Compound, Space group, System, Theory, Remark, Result, expt.
rhombohedral Lu2SSi, R-3m, constrained to the Sc2SiS lattice, r2SCAN+SOC, -, density of states within about 0.2 eV of the Fermi level 0.274 states/eV per atom; mean Fermi velocity 4.888 10⁵ m/s, -
YSi2NbO8, I-4, -, DFT-HSE06, -, calculated smallest direct gap 4.268 eV, -
Nb2ZnC, P63/mmc, "+2% biaxial strain in the (10-10) plane, other dimensions held", DFT-r2SCAN, -, mean distance to the nearest neighbour 2.366 Å; shortest distance from C to its first shell of neighbours 2.184 Å; longest distance from C to its first shell of neighbours 2.197 Å, -
Ag2In4Ni2BiSb3, C2, -, DFT-PBEsol, -, density of states within about 0.4 eV of the Fermi level 0.460 states/eV per atom, -
tetragonal MgSr2Zn, P4/mmm, -, DFT-HSE06, -, density of states within about 0.2 eV of the Fermi level 0.680 states/eV per atom; mean Fermi velocity 4.298 10⁵ m/s; shear modulus (Hill average) 13.64 GPa; Young's modulus (Hill average) 33.68 GPa; elastic constant C11 37.91 GPa; elastic constant C12 10.73 GPa, -
monoclinic CaMgRa2Se4, P2/m, -, PET-MAD-S 1.6+D3(BJ) (machine-learned potential), -, volume 30.5 Å³ per atom, -
rhombohedral N4Sn2Zr, R3m, -, DFT-PBEsol, -, elastic Debye temperature 486.9 K, -
orthorhombic MgS2TeZn2, Imm2, -, DFT-PBEsol, -, volume 23.1 Å³ per atom, -
cinnabar-type HgTe, -, under +3.6% shear between [11-20] and [0001], MACE-MPA-0 (machine-learned potential), without LO-TO splitting, highest zone-center phonon frequency 168 cm⁻¹, "HgTe (zinc blende, F-43m): highest zone-centre phonon = 116 cm⁻¹ (film, 1.5 K, resonant Raman scattering)"
orthorhombic AgAuPdZr, Pmmm, -, MACE-MPA-0 (machine-learned potential), -, volume 18.4 Å³ per atom, -
tetragonal AgCl4Cs5, I4/mmm, uniaxially strained by -1.6% along [001], DFT-r2SCAN, -, lowest optical phonon at the zone centre (negative if imaginary) 13.77 cm⁻¹, -
monoclinic In4S3Se3, Cm, -, HSE06+D3(BJ), -, calculated band gap 1.42 eV, -
tetragonal Ag4Ni, I4/m, -, WC, -, calculated band gap 0.00 eV, -
tetragonal In3Sc2Sr, P4/mmm, -, r2SCAN+SOC, -, formation energy -0.52 eV per atom, -
trigonal Mn2S6Ti, P-3m1, -, rVV10, -, bulk modulus 40 GPa, -
AlZrZn2, Amm2, -, BEEF-vdW, -, density of states within about 0.2 eV of the Fermi level 0.584 states/eV per atom; mean Fermi velocity 4.425 10⁵ m/s, -
cubic IrNiW6, Pm-3, -, MACE-MPA-0 (machine-learned potential), -, lowest optical phonon at the zone centre (negative if imaginary) 29.58 cm⁻¹, -
Pb3MgSnTe5, R3m, -, DFT-r2SCAN, doubtful, mean electronic relative permittivity 20.30; long-wavelength refractive index (mean over directions) 4.505, -
Ba2HfZrO6, P4/mmm, -1.6% biaxial strain in the (001) plane, DD-RSH-CAM, -, calculated smallest direct gap 5.982 eV, -
hexagonal Pt3Si2Sr, P6/mmm, -, DFT-r2SCAN, doubtful, density of states within about 0.2 eV of the Fermi level 0.477 states/eV per atom, -
trigonal HfSeTe, P3m1, under 6 GPa pressure, HSE06+D3(BJ), -, volume 23.1 Å³ per atom, -
rhombohedral Cd5Mn3Se4Te4, R3m, constrained to the Cd5Zn3Se4Te4 lattice, DFT-PBEsol, -, net magnetic moment 0.93 μB per atom, -
wurtzite BeSe, P63mc, +3% biaxial strain in the (11-20) plane, DFT-HSE06, -, calculated band gap 3.96 eV, unstrained BeSe (F-43m): band gap = 4.2 eV
ZrRh, Cmcm, -, vdW-DF2, -, calculated band gap 0.00 eV, "ZrRh (phase not stated): band gap = 0 eV (a metal, no gap)"
tetragonal AgAsCu2Te4, I-42m, -1.6% biaxial strain parallel to (001), MS0, -, density of states within about 0.2 eV of the Fermi level 0.239 states/eV per atom, -
tetragonal BrOY, P4/nmm, -, DFT-r2SCAN, -, lowest optical phonon at the zone centre (negative if imaginary) 65.87 cm⁻¹; mean electronic relative permittivity 3.780; long-wavelength refractive index (mean over directions) 1.944; birefringence (extraordinary less ordinary index) -0.168, -
monoclinic Ca2Ge3In4Si, Cm, -, PET-MAD-S 1.6 (machine-learned potential), -, volume 25.1 Å³ per atom, -
Mg2Zn5S7, R3m, on the lattice of Mg2Cd5S7, DFT-PBEsol, -, calculated smallest direct gap 1.512 eV, -
Na2MgHgF6, R3, -, DFT (LDA), -, elastic constant C13 53.02 GPa; elastic constant C33 77.22 GPa; elastic constant C44 24.59 GPa; Poisson's ratio (Hill average) 0.357; longitudinal speed of sound in a polycrystal 4.422 km/s; transverse speed of sound in a polycrystal 2.088 km/s, -
rhombohedral HS2Ta, R3m, -, r2SCAN+D3(BJ), -, hole mass (harmonic mean over directions) 0.819 m_e, -
monoclinic Ge2SSeSn2Te2, Pm, -, DFT-HSE06, doubtful: it includes the strain energy of another functional's geometry, energy of mixing from Sn2Ge2SSe3 and Sn2Ge2STe3 in the Pm structure 17.34 meV/atom, -
monoclinic Ag2Au4BaSrZn4, C2/m, -, PET-OMAD-S (machine-learned potential), -, lowest optical phonon at the zone centre (negative if imaginary) 42.29 cm⁻¹, -